First-principles data

Co₂Ga₂Sr (I4/mmm)
functional: DFT (PBEsol)
theoretical energy band gap: 0.00 eV

C₂GeMo₄Si (P6̄m2)
functional: PET-OMat-S (machine-learned potential)
volume per atom: 13.1 Å^3/atom

Ag₃Sc₂ (I4/mmm)
functional: DFT (PBEsol)
C33: 137.5 GPa
C44: 49.01 GPa
intraband plasma frequency ω_p (isotropic average): 4.140 eV
ħω_p,ab: 4.196 eV
Drude plasma energy ħω_p along the c axis: 4.026 eV
⟨ρλ⟩ (orientational average): 12.90 10⁻¹⁶ Ω m²

AgPd₄SnZn₂ (P4/mmm), on the lattice of Pd4Zn2InSn
functional: DFT (PBEsol)
theoretical energy band gap: 0.00 eV

Ca3AlO (Pm-3m), -0.5% uniaxial strain along [110]
functional: r2SCAN meta-GGA
remark: doubtful: the k-mesh, or the interpolation on it, may be too coarse; without LO-TO splitting
highest phonon wavenumber at q = 0 (without LO–TO splitting): 292 cm^-1

IrRuY (Imma), -3% biaxial strain in the (001) plane
functional: PET-OMAD-S (machine-learned potential)
E_strain: 24.30 meV atom⁻¹
half-trace of the in-plane stress tensor (compression negative): -7.778 GPa

ordered Mg₀.₂Cd₀.₈Te (I4̄)
functional: PET-OMAD-S+D3(BJ) (machine-learned potential)
frequency of the lowest Γ-point optical mode (negative values denote imaginary frequencies): 36.73 cm^-1
lattice thermal conductivity at 300 K, averaged over x, y and z: 3.248 W/mK
κ_L (⊥ c, 300 K): 3.326 W/mK
lattice thermal conductivity in the c direction at 300 K: 3.090 W/mK
isotropic average of the lattice thermal conductivity tensor at 300 K in the absence of isotopic disorder: 3.287 W/mK

4H-ZnS (P63mc)
functional: Stillinger-Weber (force field)
volume per atom: 19.7 Å^3/atom
measured: volume = 19.81 Å³/atom (4-layer polytype, diffraction)

Cd₂MgS₄Zn (R3m)
functional: MACE-MPA-0 (machine-learned potential)
volume per atom: 24.0 Å^3/atom

Hf₂N₃Y (P3̄m1)
functional: DFT-LDA
remark: doubtful: it includes the strain energy of another functional's geometry
formation energy from the elements: -2.15 eV per atom

O₂PbV (R3̄m), -1% uniaxial strain along [11-20]
functional: HSE06 hybrid DFT
magnetic moment: 0.48 μ_B/atom

FeRhCoSi (F-43m), +1% uniaxial strain along [001]
functional: DFT-LDA
magnetic moment: 1.13 μ_B/atom

BaNa₄P₂ (R3̄m), on the lattice of Na4RaP2
functional: HSE06 hybrid DFT
frequency of the lowest Γ-point optical mode (negative values denote imaginary frequencies): 60.40 cm^-1

IrMo₆Pt (Pm3̄)
functional: r²SCAN+rVV10
remark: doubtful: it includes the strain energy of another functional's geometry
Mo₃Ir–Mo₃Pt mixing energy (Pm3̄n endmembers as reference): 9.717 meV atom⁻¹

Al, -2.4% uniaxial strain along [111]
functional: r2SCAN meta-GGA
remark: doubtful: the k-mesh, or the interpolation on it, may be too coarse
E_strain: 4.119 meV atom⁻¹
stress along the uniaxial loading direction (positive for tension): -4.199 GPa

Ag2HgSiSSe3 (Cm)
functional: PET-MAD-S 1.6 (machine-learned potential)
frequency of the lowest Γ-point optical mode (negative values denote imaginary frequencies): 22.02 cm^-1

MgBeGe2As2P2 (C2)
functional: optPBE-vdW
formation energy from the elements: -0.25 eV per atom

BaGa (R3̄m)
functional: HSE06 hybrid DFT
volume per atom: 39.8 Å^3/atom

MnPb₂ (I4/mcm), +3% shear strain between [110] and [001]
functional: MS1
magnetic moment: 0.00 μ_B/atom

Ge₂Pt (Pnnm), +2% biaxial strain in the (001) plane, other dimensions held
functional: DFT (PBEsol)
density of states N(E) averaged over approximately E_F ± 0.2 eV: 0.380 states/eV per atom
E_strain: 15.14 meV atom⁻¹
half-trace of the in-plane stress tensor (compression negative): 6.577 GPa

Ca₂LaO₆Ru (P1̄)
functional: SevenNet-l3i5+D3(BJ) (machine-learned potential)
remark: not the ground state; doubtful
formation energy from the elements: -2.43 eV per atom

La₄S₂SeSi (P2/m), on the lattice of Y4SiSeS2
functional: r2SCAN meta-GGA
mean nearest-neighbour (NN) spacing: 2.820 Å
La-site bond length averaged over the 6 nearest neighbours: 2.842 Å

Ag₂LaZn₄ (I4/mmm)
functional: DFT (PBEsol)
formation energy from the elements: -0.25 eV per atom

Ag₂CuPt₃ (P3̄m1), +2% uniaxial strain along [11-20]
functional: EAM (force field)
E_strain: 3.133 meV atom⁻¹
stress along the uniaxial loading direction (positive for tension): 3.330 GPa